{"formula": "Ir3Tc (10-11)", "sg": "P63/mmc, No. 194", "xc": "r²SCAN", "E_surf [J/m²]": 3.06}
{"formula": "BCsSe3", "sg": "P21/c, No. 14", "xc": "r2SCAN+rVV10", "formation enthalpy [eV atom⁻¹]": -0.70}
{"formula": "AgO2Pt (20-1)", "sg": "P2/m, No. 10", "xc": "r²SCAN", "remark": "may be polar", "E_surf [J/m²]": 0.96}
{"formula": "orthorhombic O4SnW", "xc": "HSE", "theoretical direct band gap [eV]": 1.99, "theoretical band gap with SOC [eV]": 1.89, "expt.": "band gap 1.7 eV (α, approximate); O4SnW (β, cubic, P213): band gap 2.6 eV"}
{"formula": "O2V", "sg": "C2, No. 5", "xc": "r2SCAN+U", "largest atom-resolved magnetic moment [μ_B]": 0.84, "μ_0M [T]": 0.34, "energy by which FM order is favored over the best competing order [meV per magnetic atom]": 3}
{"formula": "B2Na2O10TeY2", "sg": "P21/c, No. 14", "xc": "r2SCAN+rVV10", "theoretical energy gap [eV]": 3.90}
{"formula": "Mn5Si3-type Si3Ti5", "xc": "r²SCAN", "mean interband contribution to Im ε between 800 and 2500 nm": 33.3, "average 700–1350 nm optical absorption per particle volume for a small spherical nanoparticle in water [μm² per μm³]": 4.1, "average 400–700 nm optical absorption per particle volume for a small spherical nanoparticle in water [μm² per μm³]": 16.2}
{"formula": "HfSb", "sg": "Cmcm", "xc": "isotropic Eliashberg theory in r2SCAN", "isotropic Eliashberg T_c (r2SCAN) [K]": 0.3}
{"formula": "SrRh2P2", "sg": "I4/mmm", "xc": "GGA-PBEsol", "B_0 [GPa]": 94}
{"formula": "NaSn5", "sg": "P-421m, No. 113", "xc": "r²SCAN", "formation enthalpy [eV atom⁻¹]": -0.07}
{"formula": "CuS4Zr2", "sg": "Fd-3m, No. 227", "xc": "r2SCAN+rVV10", "modulus of rigidity (G) [GPa]": 33, "Young's modulus (Y) [GPa]": 90}
{"formula": "CuIn5Te8", "sg": "P-4, No. 81", "xc": "MPB, on r2SCAN+rVV10 with the gap of HSE06", "short-wavelength limit of anomalous group-velocity dispersion in a waveguide [nm]": 1391}
{"formula": "pyrite-type PbO2", "sg": "Pa-3", "xc": "Meep, on r2SCAN", "polarization extinction ratio (PER) of the wire grid at 365 nm [dB]": 9.3, "TM transmittance of the wire-grid polarizer at 365 nm [%]": 80}
{"formula": "CsPd4Sb12", "sg": "Im-3", "xc": "r2SCAN, from the Fermi surface", "average unscreened plasma frequency [eV]": 3.71}
{"formula": "Cs2Cu4Gd4S9", "sg": "C2/m, No. 12", "xc": "r²SCAN", "largest atom-resolved magnetic moment [μ_B]": 6.96, "μ_0M [T]": 0.00, "energy by which FM order is favored over the best competing order [meV per magnetic atom]": -3}
{"formula": "BaF5La", "sg": "C2/c, No. 15", "xc": "DD-RSH-CAM with spin-orbit coupling", "theoretical energy gap [eV]": 12.61}
{"formula": "SeSi2", "sg": "Cmcm, No. 63", "xc": "HSE", "HSE06 minimum same-k energy spacing from the lowest conduction band to the next near the conduction band minimum (up to 5 eV) [eV]": 0.67}
{"formula": "L21 Fe2SiV", "xc": "r²SCAN", "theoretical energy gap [eV]": 0.00}
{"formula": "Bi2La4O9", "sg": "P1, No. 1", "xc": "r²SCAN", "lattice thermal conductivity κ_a at 300 K from r2SCAN BTE calculations [W/m·K]": 1.31, "κ_ph(300 K) parallel to b from the Peierls–Boltzmann equation at the r²SCAN level [W/m·K]": 1.44, "phonon thermal conductivity along the c axis at 300 K from r2SCAN Boltzmann transport calculations [W/m·K]": 1.13, "phonon mean free path at 50% cumulative lattice thermal conductivity at 300 K (BTE, r2SCAN) [nm]": 21.5, "lattice contribution to the thermal conductivity at 300 K (directional average, single isotope per element, r2SCAN + BTE) [W/m·K]": 1.29, "four-phonon contribution to the total scattering rate of heat-carrying phonons at 300 K (BTE, r2SCAN) [%]": 16.4}
{"formula": "cubic perovskite SrNbO3", "sg": "Pm-3m", "case": "(210) surface", "xc": "r²SCAN", "E_surf [J/m²]": 1.41}
{"formula": "Al2LaPd2 (100)", "sg": "P4/nmm, No. 129", "xc": "r²SCAN", "E_surf [J/m²]": 1.26}
{"formula": "RhSbAs", "sg": "P21/c", "xc": "HSE", "theoretical energy gap [eV]": 0.60, "expt.": "band gap 0.4 eV (ceramic, 300 to 500 K, approximate thermal gap, sintered sample, resistivity vs temperature)"}
{"formula": "CuGeNO", "sg": "Pmc21, No. 26", "xc": "DD-r2SCANH with spin-orbit coupling", "theoretical energy gap [eV]": 2.77}
{"formula": "B2MoO9Pr2", "sg": "P-1, No. 2", "xc": "r2SCAN+rVV10", "remark": "4f levels left out", "theoretical energy gap [eV]": 3.48}
{"formula": "O8SiZr3", "sg": "I-42m, No. 121", "xc": "HSE", "HSE06 maximum zone-center phonon frequency without the non-analytical term correction [cm-1]": 853, "band strength A of the most intense infrared absorption with the HSE06 hybrid functional [km/mol per formula unit]": 4552, "total IR intensity per unit volume (HSE06) [km/mol per Å³]": 108.45, "relative contribution of the most intense peak to the total infrared intensity at the HSE06 level [%]": 33, "wavenumber of the most intense infrared band calculated with HSE06 [cm-1]": 580}
{"formula": "Mo", "sg": "Im-3m, No. 229", "xc": "r²SCAN", "modulus of rigidity (G) [GPa]": 127, "Young's modulus (Y) [GPa]": 330, "expt.": "shear modulus 120 GPa (polycrystal, arc-cast), Young's modulus 320 GPa (bcc, 293 K)"}
{"formula": "TlInS2-III", "sg": "P63/mmc", "xc": "HSE", "theoretical direct band gap [eV]": 2.01, "expt.": "TlInS2 (layered, C2/c): smallest direct gap 2.58 eV (10 K, absorption and reflection spectroscopy)"}
{"formula": "HfN6Sc5", "sg": "C2/m, No. 12", "xc": "linear response in r2SCAN", "λ_e-ph": 0.22}
{"formula": "Cu6GdNaO8", "sg": "Pm-3, No. 200", "xc": "r2SCAN+U", "mean atomic volume [Å^3/atom]": 10.7}
{"formula": "BCLi", "sg": "P63/mmc, No. 194", "xc": "HSE", "theoretical direct band gap [eV]": 1.94}
{"formula": "AgNb2Se4", "sg": "P3m1, No. 156", "xc": "r2SCAN+rVV10", "modulus of rigidity (G) [GPa]": 26, "Young's modulus (Y) [GPa]": 68}
{"formula": "CaO3Sn", "sg": "R-3, No. 148", "xc": "HSE", "HSE06 BTE lattice thermal conductivity κ_L in the best-conducting direction at 300 K [W/m·K]": 13.35}